DFT results

As measured, TaIr (Pmma) has a volume of 15.47 Å³/atom (diffraction). PBE predicts that TaIr in P4/mmm has an average volume per atom of 16.1 Å³/atom.

HSE06 gives NaSnN in P63mc, #186 a theoretical energy gap of 1.73 eV.